rock-salt SnS (Fm-3m) by SevenNet-l3i5 (machine-learned potential) => bulk modulus 58 GPa; vs measured: SnS (gamma): bulk modulus = 86 GPa
cubic GeTe (Fm-3m) by PBE => bulk modulus 49 GPa; vs measured: GeTe (R3m): bulk modulus = 35 GPa (synchrotron powder XRD in a diamond anvil cell)
Rh (Fm-3m) by CHGNet 0.3.0 (machine-learned potential) => bulk modulus 227 GPa; vs measured: bulk modulus = 282 GPa (fcc)
ZrAs (Fm-3m) by WC => bulk modulus 133 GPa
wurtzite BP (P63mc) by PBEsol => bulk modulus 170 GPa; vs measured: BP (zincblende, F-43m): bulk modulus = 170 GPa
trigonal Ga3As2Sb (P3m1) by PET-OMAD-S (machine-learned potential) => bulk modulus 56 GPa
rhombohedral Cd5SSe4 (R3m) by Stillinger-Weber (force field) => bulk modulus 55 GPa
cubic FeCo3 (Pm-3m) by EAM (force field) => bulk modulus 161 GPa
tetragonal ScCoBC (P4mm) by MACE-MPA-0 (machine-learned potential) => bulk modulus 173 GPa
cubic TiSiO4 (F-43m) by PBE => bulk modulus 112 GPa
Cd2Zn2S3Se (P3m1) by r2SCAN => bulk modulus 64 GPa
GaB3P4 (P-43m) by PET-OMAD-S (machine-learned potential) => bulk modulus 136 GPa
monoclinic ZrNbC (P2/m) by PET-OMat-S (machine-learned potential) => bulk modulus 159 GPa
rhombohedral In4AlN5 (R3m) by SevenNet-l3i5 (machine-learned potential) => bulk modulus 135 GPa
tetragonal Sc3GaN4 (P4/mmm) by PBEsol => bulk modulus 211 GPa
rhombohedral Hf2RuNb2N5 (R3m) by PET-OMat-S (machine-learned potential) => bulk modulus 258 GPa